Computed values

Formula & Symmetry & System & Theory & Atomic volume [Å^3/atom] & experiment \\
\hline
Si-II & - & - & DFT-PBEsol & 15.0 & Si (Fd-3m): volume 20.02 Å³/atom (diffraction) \\
NbSi$_4$CGe$_4$ & R3m & - & MACE-MPA-0 (machine-learned potential) & 19.3 & - \\
Ga2AlAs3 & I-4m2 & - & DFT-PBE & 23.7 & - \\
Ca$_3$Ga$_2$O$_5$Cl$_2$ & I4/mmm & - & SevenNet-0+D3(BJ) (machine-learned potential) & 14.0 & - \\
HfSiC2 & P63mc & - & DFT-PBE & 13.4 & - \\
NbSnS$_3$Se & P3m1 & - & PBE+D3(BJ) & 21.4 & - \\
Cu3Au-type MnPt$_3$ & - & - & PET-OMat-S (machine-learned potential) & 15.1 & volume 14.80 Å³/atom (diffraction) \\
NbZrO$_4$ & Pmn2$_1$ & - & SevenNet-l3i5 (machine-learned potential) & 12.8 & - \\
GeSb$_2$Se$_4$ & I$\bar{4}$m2 & at 4 GPa & DFT-PBEsol & 23.9 & - \\
YIn2GaN4 & Pmm2 & - & PET-OMat-S (machine-learned potential) & 12.8 & - \\
w-InN & - & - & DFT-PBE & 16.0 & volume 15.39 Å³/atom (diffraction) \\
TlPbI$_3$ & Cmcm & - & DFT-PBE & 43.6 & volume 40.81 Å³/atom (diffraction) \\